Calculated properties

C1 N8 Si5 (space group I-4) by DFT (PBEsol) → lattice constant a 6.370 Å, lattice constant c 6.162 Å
WGeSi (space group I4mm), Zn substituting for Ge, 1 in 9 by DFT (PBE) → lattice constant a 3.278 Å, lattice constant c 8.123 Å, mean distance from the doped site to its 10 nearest neighbours 2.691 Å, change in volume per atom -0.115 %
Ge4SnC3 (space group P3m1) by DFT (PBE) → lattice constant a 3.514 Å, lattice constant c 12.12 Å
Cu1 O1, (101)-cut slab, thickness t ≈ 8 Å by DFT (PBEsol) → lattice constant a 2.898 Å, lattice constant b 5.867 Å, mean distance to the nearest neighbour 1.855 Å, height between the outermost atoms 6.053 Å
Se (space group P3121), As substituting for Se, 1 in 27 by PBE+D3(BJ) → lattice constant a 4.036 Å, lattice constant c 5.109 Å, mean distance from the doped site to its 2 nearest neighbours 2.475 Å, change in volume per atom -2.168 %
ordered inverse spinel Zn2TiO4, Au-for-Zn substitution (AuZn) (6-fold site), site fraction 1/8 by DFT (r2SCAN) → lattice constant a 6.029 Å, lattice constant c 8.570 Å, mean distance from the doped site to its 6 nearest neighbours 2.311 Å, change in volume per atom 2.676 %
TaNbSi2C4 (space group P3m1) by DFT (PBEsol) → lattice constant a 3.186 Å, lattice constant c 11.05 Å
dhcp Al (space group P63/mmc) by DFT (PBE) → lattice constant a 2.852 Å, lattice constant c 9.412 Å
zincblende MgTe by DFT (PBE) → lattice constant a 6.508 Å [experiment: a = 6.42 Å (zincblende)]
Ge2 S5 Sc2 (space group P-3m1) by rev-vdW-DF2 → lattice constant a 3.761 Å, lattice constant c 15.19 Å
Al2 Ga1 P2 Sb1 (space group P3m1) by DFT (PBEsol) → lattice constant a 4.016 Å, lattice constant c 9.919 Å
Si2 Ta1 (space group P3112), Sb-for-Si substitution (SbSi), site fraction 1/18 by DFT (PBEsol) → lattice constant a 4.801 Å, lattice constant c 6.605 Å, mean distance from the doped site to its 14 nearest neighbours 2.913 Å, change in volume per atom 2.342 %
Mo3 S6 Se2 W1 (space group Pmm2), Br-for-Se substitution (BrSe), site fraction 1/4 by r²SCAN+D3(BJ) → lattice constant a 3.200 Å, lattice constant b 12.56 Å, lattice constant c 5.548 Å, mean distance from the doped site to its 3 nearest neighbours 2.624 Å, change in volume per atom 0.143 %
In3 Te4 (space group R-3m) by r²SCAN+D3(BJ) → lattice constant a 4.283 Å, lattice constant c 40.87 Å [experiment: a = 4.27, c = 40.9 Å (hR7)]
Al1 Mg1 (space group P2/m), Li-for-Mg substitution (LiMg) (13-fold site), 8.33% Li substitution by DFT (PBEsol) → lattice constant a 5.076 Å, lattice constant b 3.011 Å, lattice constant c 7.540 Å, mean distance from the doped site to its 13 nearest neighbours 3.064 Å, change in volume per atom -0.907 %
Bi2 Se1 Te2, two-dimensional (2D) nanosheet by DFT (PBE) → lattice constant a 4.349 Å, lattice constant b 7.536 Å, mean distance to the nearest neighbour 3.042 Å, height between the outermost atoms 7.434 Å, mean distance from Bi to its 6 nearest neighbours 3.132 Å
HfSi2 (space group Fddd) by DFT (PBE) → lattice constant a 5.066 Å, lattice constant b 8.642 Å, lattice constant c 8.924 Å, density 7.978 g/cm³, mean distance to the nearest neighbour 2.643 Å, shortest distance between two atoms 2.619 Å [experiment: HfSi2 (orthorhombic, Cmcm): density = 8.03 g/cm³ (theoretical (X-ray) density)]
GaSi11N16 (space group Pm) by DFT (PBE) → lattice constant a 7.701 Å, lattice constant b 5.890 Å, lattice constant c 7.733 Å
Mo1 S2 Se2 V1 (space group P-6m2), Cl-for-S substitution (Cl_S), 25% Cl substitution by PBE+D3(BJ) → lattice constant a 3.208 Å, lattice constant c 12.23 Å, mean distance from the doped site to its 3 nearest neighbours 2.412 Å, change in volume per atom 1.312 %
Al3 Ga2 In1 Te6, Zn-for-Ga substitution (ZnGa) in a sheet, site fraction 1/6 by DFT (PBE) → lattice constant a 7.248 Å, height between the outermost atoms 5.161 Å, mean distance from the doped site to its 4 nearest neighbours 2.621 Å, change in area per atom 0.852 %
Bi1 Sb3 Se4 Te2 (space group Pm) by PBE+D3(BJ) → lattice constant a 7.178 Å, lattice constant b 4.135 Å, lattice constant c 9.888 Å, density 6.678 g/cm³, mean distance to the nearest neighbour 2.857 Å, β of the conventional cell 103.9 °
Cd5 S1 Se4 (space group Imm2) by DFT (r2SCAN) → lattice constant a 4.301 Å, lattice constant b 21.52 Å, lattice constant c 6.076 Å, density 5.375 g/cm³, mean distance to the nearest neighbour 2.611 Å, shortest distance between two atoms 2.553 Å
Cl8 Hf1 Zr1 (space group P1) by PBE+D3(BJ) → lattice constant a 6.193 Å, lattice constant b 6.318 Å, lattice constant c 7.395 Å
defect chalcopyrite ZnAl2Se4 by DFT (PBE) → lattice constant a 5.629 Å, lattice constant c 10.98 Å [experiment: a = 5.556, c = 10.889 Å (X-ray diffraction)]